Ti [#191] by MS2 => atomic volume 17 Å^3/atom [measured: Ti (P63/mmc): volume 17.64 Å³/atom (diffraction)]
Cd3ZnSeTe3 [R3m] by HSE (remark: without LO-TO splitting) => maximum zone-center phonon frequency (no LO-TO splitting) 211 1/cm
Lu3GeSe2 [#71], fixed Sc3GeSe2 cell by GGA-PBEsol => DOS within ~0.2 eV of EF 0.244 states/eV per atom
IrRhAl2 [#225] by HISS => atomic volume 13 Å^3/atom
Zn5SSe2Te2 [#160] by Stillinger-Weber (force field) => GH 35.47 GPa, modulus of elasticity (Hill average) 93.68 GPa, elastic constant C11 154.8 GPa, elastic constant C12 72.67 GPa, elastic constant C13 53.71 GPa, elastic constant C33 123.0 GPa
Ti3Ir2NiAl3 [#189] by BEEF-vdW => calculated band gap Eg 0.0 eV
NbVS3Te [P3m1] by optB88-vdW => total magnetic moment per atom 0.1 μB per atom
Ni5GaAs [#123] by HSE (remark: doubtful: it includes the strain energy of another functional's geometry) => ΔEf -0.3 eV/atom
ScZr3C [Pm-3m] by r²SCAN => ΔEf -0.4 eV/atom
cubic CaGeO3 perovskite [#221] by HSE => calculated band gap Eg 2.8 eV
ReMoS3Te [#156] by HSE06+D3(BJ) => DOS within ~0.2 eV of EF 0.280 states/eV per atom, GH 51.73 GPa, modulus of elasticity (Hill average) 126.6 GPa, elastic constant C11 238.9 GPa, elastic constant C12 48.63 GPa, elastic constant C13 26.46 GPa
SrAl2B2O7 [#155] by HSE12s => calculated band gap Eg 6.6 eV
V2Sn [#139] by AM05 => DOS within ~0.2 eV of EF 0.671 states/eV per atom, average vF 3.288 10⁵ m/s
TiMnTe4 [P-3m1], at 1 GPa by LDA => total magnetic moment per atom 0.4 μB per atom
CoPd7 [#225] by HSE12 => atomic volume 15 Å^3/atom
Pt2CuSi [P4/mmm], on the lattice of Rh2CuSi by vdW-DF3-opt1 => DOS within ~0.2 eV of EF 0.421 states/eV per atom, average vF 6.039 10⁵ m/s